Calculated properties

Compound  Space group  Method  Volume [Å³/atom]  experiment
B1 cesium hydride  -  MACE-MPA-0 (a learned potential that was trained on PBE), at its own relaxed structure and not DFT's  31.9  volume = 32.40 Å³/atom (diffraction)
cubic elpasolite Cs2KMnF6  -  PBE+D3  18.9  -
alpha-CoI2  P-3m1  MS2  32.4  -
V6O13  C2/m  optB86b-vdW  11.4  volume = 11.49 Å³/atom (diffraction)
B2 ScAg  -  r2SCAN  19.9  volume = 19.86 Å³/atom (diffraction)
anatase TiO2  I41/amd  LAK  11.6  volume = 11.36 Å³/atom (diffraction)
LiNO3  R-3c  PBEsol  9.5  -
goslarite (ZnSO4·7H2O)  -  BLYP  9.7  -
TlTaS3  Pnma, no. 62  HSE06+D3  22.0  volume = 22.97 Å³/atom (diffraction)
NaFeO2  Pna21  r2SCANh  13.4  volume = 13.60 Å³/atom (diffraction)
Ti2Ga  P63/mmc  revTPSS  15.7  volume = 16.15 Å³/atom (diffraction)
AlB2-type MgB2  P6/mmm  BLYP  9.8  volume = 9.68 Å³/atom (diffraction)
Cr3Si-type triniobium aluminide  -  vdW-DF2  18.5  -
aluminum chloride  C2/m, no. 12  rVV10  22.4  volume = 22.09 Å³/atom (diffraction)
cesium antimony iodide  P-3m1, no. 164  r2SCAN  47.5  volume = 46.04 Å³/atom (diffraction)
Rb4Ge(P2S6)2  C2/c, no. 15  HSE06  30.2  volume = 27.35 Å³/atom (293 K, diffraction)
Li2In2GeSe6  Cc, no. 9  optB88-vdW  26.4  volume = 25.68 Å³/atom (296 K, diffraction)
C15 ZrZn2  Fd-3m  optB86b-vdW  16.4  volume = 16.86 Å³/atom (diffraction)
SnGeS3  P21/c, no. 14  PBE  28.3  volume = 24.47 Å³/atom (diffraction)
CsYZnSe3  Cmcm, no. 63  r2SCAN+D4  30.0  volume = 29.82 Å³/atom (153 K, diffraction)
diiron arsenide  P4/nmm, no. 129  MS2  12.6  volume = 13.10 Å³/atom (diffraction)
rock-salt europium monoxide  -  B3LYP  17.4  volume = 17.01 Å³/atom (diffraction)
La2O2(SO4)  C2/c  PBE  14.1  -
CaAl2Si2O7(OH)2·H2O  Cmcm  rev-vdW-DF2  9.0  volume = 8.88 Å³/atom (295 K, diffraction)